Computed values

1. TlNi₃ScHf₃Te₈ in P3m1: r2SCAN atomic volume 28.2 Å³/atom
2. Cd₄In₂SiAs₆ in P2₁2₁2₁, NM calculation: r2SCAN+rVV10 atomic volume 25.4 Å³/atom
3. Sr₂NiH₄ in Pnma: r2SCAN atomic volume 13.3 Å³/atom
4. CaGa₂O₄ in R3̄m: HSE06 atomic volume 12.2 Å³/atom; vs lab value: CaGa2O4 (P21/c): volume 13.29 Å³/atom (diffraction)
5. BeWO4 in P-43m: r2SCAN+U atomic volume 10.4 Å³/atom
6. LaGaO in P4/nmm: r2SCAN atomic volume 22.5 Å³/atom
7. Ba₁₁AlSb₃As₆ in Iba2: r2SCAN atomic volume 36.8 Å³/atom
8. Mg₄RhCu in P4/mcc: r2SCAN atomic volume 18.3 Å³/atom
9. Cs₂LiVO₄ in I4̄: r2SCAN atomic volume 18.0 Å³/atom; vs lab value: Cs2LiVO4 (Cmc21): volume 19.02 Å³/atom (diffraction)
10. Sr2Pd in Pnma: r2SCAN atomic volume 32.7 Å³/atom
11. Nb7O12F9 in R3: r2SCAN+rVV10 atomic volume 15.2 Å³/atom
12. Os₄AlSi₃ in P4/mmm: PBEsol atomic volume 12.8 Å³/atom
13. orthorhombic BaTiO₃: r2SCAN atomic volume 13.0 Å³/atom; vs lab value: volume 12.87 Å³/atom (diffraction)
14. CsLiV₂Si₄O₁₂ in C2/m: r2SCAN+U atomic volume 12.6 Å³/atom
15. LiHg₂ in P6₂22: r2SCAN atomic volume 20.9 Å³/atom
16. CuBe₄O₅ in C2: r2SCAN+U atomic volume 7.7 Å³/atom
17. TlScZr₂Se₆ in R3̄: r2SCAN+rVV10 atomic volume 30.3 Å³/atom
18. AgAlSe₂ in P2₁2₁2₁: r2SCAN+rVV10 atomic volume 24.4 Å³/atom; vs lab value: AgAlSe2 (I-42d): volume 23.83 Å³/atom (diffraction)
19. CdAl₂SnSb₄ in I4̄: r2SCAN+rVV10 atomic volume 31.6 Å³/atom
20. NaGeN in P63mc: r2SCAN atomic volume 14.3 Å³/atom
21. Tl₂ZnSnS₄ in I4̄2m: r2SCAN atomic volume 25.1 Å³/atom
22. HgTaO₃ in I4₁22: r2SCAN atomic volume 15.2 Å³/atom
23. Cu₂PtSc₃O₆ in P3̄m1: r2SCAN atomic volume 12.8 Å³/atom
24. Zn₂TiSnN₄ in Pmn2₁: r2SCAN atomic volume 12.7 Å³/atom